First-principles data

Within DFT (PBE), AlInAs2 (P4/mmm) is found to have an E_f of 0.08 eV atom⁻¹.
Within GFN1-xTB (tight binding), Ga2AlP2As (P3m1) (remark: without LO-TO splitting) is found to have a highest optical phonon frequency at Γ of 366 1/cm.
As measured, RuSb2 (Pnnm) has a = 5.951, b = 6.674, c = 3.179 Å (diffraction, on the paper's own axes). As measured, unstrained RuSb2 (loellingite, Pnnm) has a density of 9.063 g/cm³ (298 K). marcasite-type ruthenium diantimonide (Pnnm) (+1% (001) biaxial strain) was studied in r2SCAN meta-GGA, where its a equals 6.037 Å, its unit-cell parameter b equals 6.780 Å, its lattice parameter c equals 3.197 Å, its mass per unit volume equals 8.745 g cm⁻³, its average nearest-neighbor distance ⟨dNN⟩ equals 2.668 Å and its minimum first-shell distance around Ru equals 2.668 Å.
HfSnGe2O8 (Cmm2) was studied in HSE06@PBE, where its theoretical E_gap equals 3.60 eV.
Sn2HfS6 (P-3m1) (-3% (0001) biaxial strain) was studied in GLLB-SC, where its CBM effective mass equals 0.52 m₀.
Within DFT (PBE), RhCo3Si4 (R3) is found to have an E_f of -0.63 eV atom⁻¹.
Na3ClI2 (P-3m1) (+3% (0001) biaxial strain) was studied in DFT-LDA, where its average volume per atom equals 27.7 Å³/atom.
AuAlV2O6 (Pmm2) (at 5 GPa) was studied in DFT (PBEsol), where its DOS within ~0.2 eV of EF equals 0.394 states/eV per atom.
HfAu2 (I4/mmm) (2 GPa) was studied in MACE-MPA-0 (machine-learned potential) (remark: without LO-TO splitting), where its highest optical phonon frequency at Γ equals 152 1/cm.
Within DFT-LDA, Ge2CO2 (I-4m2) is found to have an average volume per atom of 11.4 Å³/atom.
CuPt-ordered InGaSb2 (R3m) was studied in MACE-MPA-0 (machine-learned potential), where its average volume per atom equals 33.0 Å³/atom.
Within DFT (PBEsol), Zr2AlN (P63/mmc) (+2.4% (0001) biaxial strain) is found to have an average volume per atom of 16.6 Å³/atom.
Ru4Ge3Si (R3) (-2.25% biaxial strain in the (0001) plane) was studied in SevenNet-0+D3(BJ) (machine-learned potential), where its energy relative to the unstrained structure equals 10.29 meV atom⁻¹ and its average in-plane normal stress (+ tensile, − compressive) equals -5.519 GPa.
YBa2NbO6 (P4/mmm) was studied in DFT-LDA (remark: doubtful: it includes the strain energy of another functional's geometry), where its E_f equals -3.35 eV atom⁻¹.
Within PET-OMAD-S (machine-learned potential), ruthenia (RuO2) (Pa-3) (3 GPa) is found to have a H − H_rutile of 38.15 meV atom⁻¹.
In3AlP2As2 (Pmm2) was studied in DFT (PBEsol) (remark: without LO-TO splitting), where its highest optical phonon frequency at Γ equals 379 1/cm.
CdZnSe2 (R3m) was studied in Stillinger-Weber (force field), where its average volume per atom equals 25.1 Å³/atom.
Within PBE+D3(BJ), WMoSe3Te (P3m1) (-1.2% (0001) biaxial strain) is found to have a theoretical E_gap of 0.46 eV.
As measured, BaTiO3 (P4mm) has an electronic permittivity of 5.76 (square of refractive index), a refractive index of 2.4 (average index) and a size of the birefringence of 0.055 (tetragonal, single crystal, 298 K, negative, n_c - n_a = -0.055). tetragonal BaTiO3 (P4mm) was studied in DFT (PBEsol), where its wavenumber of the lowest-lying optical phonon at the Brillouin zone centre (negative if imaginary) equals -110.2 1/cm, its ε∞ (isotropic average) equals 6.207, its long-wavelength refractive index n∞ averaged over polarisation directions equals 2.491 and its extraordinary minus ordinary refractive index equals -0.143.
Within DFT (PBE), Rb2NiTe2 (Immm) ([010] axis strained uniaxially by -2%) is found to have a wavenumber of the lowest-lying optical phonon at the Brillouin zone centre (negative if imaginary) of 43.13 1/cm.
Within rVV10, Ti3S4Se2 (P-3m1) is found to have a theoretical E_gap of 0.00 eV.
In2Ga3AlN6 (Cm) was studied in MACE-MPA-0+D3(BJ) (machine-learned potential), where its E_f equals -0.57 eV atom⁻¹.
Within rVV10, WMo3Te8 (P-6m2) ([11-20] axis strained uniaxially by -2%) is found to have an average volume per atom of 26.3 Å³/atom.
Within DFT (PBEsol), CaH12O6Br2 (P321) ([0001] axis strained uniaxially by +0.5%) (remark: doubtful) is found to have a mh* (harmonic average over directions) of 1.300 m₀.
Experimentally, AlN (wurtzite, P63mc) has a bulk modulus of 208 GPa. Within DFT (PBEsol), cubic aluminium nitride (F-43m) is found to have a K0 of 201 GPa.
A freestanding sheet of niobium(IV) oxide (NbO2) (uniaxially strained by -0.8% along a shortest lattice vector) was studied in DFT (PBEsol), where its theoretical E_gap equals 0.00 eV.
Within DFT (PBEsol), LaScB2Te6 (R-3) is found to have a theoretical E_gap of 0.73 eV.
Within PBE+D3(BJ), Ge4Si5C3 (P3m1) (2 GPa) is found to have an average volume per atom of 16.5 Å³/atom.
CdHgSeTe (P3m1) was studied in PBE+D3(BJ), where its wavenumber of the lowest-lying optical phonon at the Brillouin zone centre (negative if imaginary) equals 17.37 1/cm.
Experimentally, unstrained MgCl2 (chloromagnesite, R-3m) has a = 3.632, c = 17.795 Å (298 K, X-ray diffraction) and a density of 2.325 g/cm³. α-MgCl2 (R-3m) (-1.2% biaxial strain in the (0001) plane) was studied in PBE+D3(BJ), where its a equals 3.574 Å, its lattice parameter c equals 17.70 Å, its mass per unit volume equals 2.422 g cm⁻³, its average nearest-neighbor distance ⟨dNN⟩ equals 2.489 Å, its minimum first-shell distance around Mg equals 2.489 Å and its largest Mg–ligand distance in the first coordination shell equals 2.489 Å.
Within SevenNet-0 (machine-learned potential), Sc3TiN4 (Pm-3m) is found to have an E_f of -1.90 eV atom⁻¹.
Ga8P7As (Cm) was studied in DFT-LDA (remark: doubtful: it includes the strain energy of another functional's geometry), where its E_f equals -0.38 eV atom⁻¹.